Simulation summary

1. Mo2SeTe3, ultrathin sheet, -0.5% uniaxial strain in its plane, at right angles to a shortest lattice vector: Stillinger-Weber (force field) energy relative to the unstrained cell 0.235 meV/atom, uniaxial stress, positive in tension -0.424 N/m
2. ZnAuP3 [C2/m], -1.5% uniaxial strain along [100]: SevenNet-0 (machine-learned potential) energy relative to the unstrained cell 0.896 meV/atom, uniaxial stress, positive in tension -0.987 GPa
3. Fe2MnPtNi4 [Pmm2]: optB88-vdW (remark: not the ground state) calculated band gap 0.0 eV
4. GeBi3SbTe7 [P3m1]: rVV10 calculated band gap 0.3 eV
5. fcc molybdenum: EAM (force field) volume 17 Å³ per atom; vs lab value: Mo (Im-3m): volume 15.59 Å³/atom (diffraction)
6. HgCd5Te6 [Cm]: DFT-PBEsol hole mass (harmonic mean over directions) 0.089 m_e
7. Al3P2As [Imm2], +2% uniaxial strain along [001]: DFT-PBEsol static dielectric constant 11
8. ZnSiN2 [P3m1], +3.6% biaxial strain in the (0001) plane, other dimensions held: PET-OMAD-S (machine-learned potential) lowest optical phonon at the zone centre (negative if imaginary) 166.6 cm⁻¹
9. Mg4HgO5 [Immm]: DFT (LDA) density 6.169 g/cm³, mean distance to the nearest neighbour 2.070 Å, lattice constant a 3.032 Å, lattice constant b 4.306 Å, lattice constant c 15.58 Å, mean distance from the Hg site to its 6 nearest neighbours 2.321 Å
10. Sc2GeSiO7 [Cm]: DFT (LDA) calculated smallest direct gap 4.503 eV
11. c-hafnia: DFT-PBE (remark: without LO-TO splitting) highest zone-center phonon 575 cm⁻¹; vs lab value: HfO2 (monoclinic, P21/c): highest zone-centre phonon 774 cm⁻¹ (highest Raman-active mode, Raman spectroscopy)
12. rock-salt ScBi [Fm-3m]: revPBE density of states within about 0.2 eV of the Fermi level 0.195 states/eV per atom, mean Fermi velocity 5.938 10⁵ m/s, shear modulus (Hill average) 29.28 GPa, Young's modulus (Hill average) 74.75 GPa, elastic constant C11 124.2 GPa, elastic constant C12 21.43 GPa
13. ZrNbN2 [P4/mmm], -2% uniaxial strain along [110]: DFT-PBE volume 11 Å³ per atom
14. ZnCdSSe [R3m]: Stillinger-Weber (force field) volume 24 Å³ per atom
15. Zn3MgCl8 [Immm]: DFT-r2SCAN formation energy -1.5 eV per atom
16. PbSi2N4 [Cc]: GFN1-xTB (tight binding) (remark: without LO-TO splitting) highest zone-center phonon 929 cm⁻¹